Simulation summary

MgYSi3 [Cmcm, No. 63] by r2SCAN meta-GGA => L* 80, CIE a* 2, CIELAB b* (+ yellow, − blue) 8, CIELAB chroma C* 8
CoDy2BaO5 [Immm, No. 71] by r2SCAN+U => V/N 13.8 A^3/atom; vs measured: volume 13.93 Å³/atom (diffraction)
C16H30CrO4P2 [P-1, No. 2] by r2SCAN + spin-orbit coupling => spin splitting ΔEVB 0.00 meV, VB spin-splitting coefficient α 0.00 eV Å, CB spin splitting 0.00 meV, conduction band spin splitting parameter αc 0.00 eV Å
Bi2SbS4Br [C2/m, No. 12] by r2SCAN+rVV10 => effective mass of electrons 0.18 m0
CuSnSb2 [I-42d] by r2SCAN+rVV10 => average Bader volume of Cu 18.2 Å³, average Bader volume of Sn 30.1 Å³, average Bader volume of Sb 34.0 Å³
CrKP2Se4S3 [C2, No. 5] by r2SCAN+rVV10 => mh* (13° from c) 2.5 m0, hole effective mass at 13° from the normal to the bc plane 4.6 m0, hole effective mass along the b axis 17 m0
Y6GeSb2Se3 [C2/m, No. 12] by r2SCAN+rVV10 => average Bader volume of Y 16.4 Å³, average Bader volume of Ge 35.1 Å³, average Bader volume of Sb 39.5 Å³, average Bader volume of Se 33.4 Å³
AuCuO2 [P63/mmc, No. 194] by r2SCAN meta-GGA => L* 64, CIE a* -2, CIELAB b* (+ yellow, − blue) -3, CIELAB chroma C* 4
ZrScAsP [P4/mmm, No. 123] by r2SCAN meta-GGA => interband ε2 at 0.5 eV 6.2, interband ε2 at 0.75 eV 6.7, interband ε2 at 1 eV 8.2, interband ε2 at 1.25 eV 7.7, interband ε2 at 1.5 eV 7.5, interband ε2 at 2 eV 8.7
Rh4Ag3CaO12 [Im-3, No. 204] by r2SCAN meta-GGA => R(450 nm) 35 %, R(550 nm) 32 %, R(633 nm) 39 %, R(650 nm) 40 %
In4MgY5 [P4/mmm, No. 123] by r2SCAN meta-GGA => real part ε1 of the complex permittivity for 633 nm light -3.8, Im(ε) at 633 nm 25
Bi2Tl3I9 [P21/c, No. 14] by r2SCAN+rVV10 => energy above hull (E_hull) 2 meV/atom, atomisation energy per atom 2.41 eV/atom, crystal density 6.27 g/cc, spin-orbit-corrected formation energy per atom -0.528 eV/atom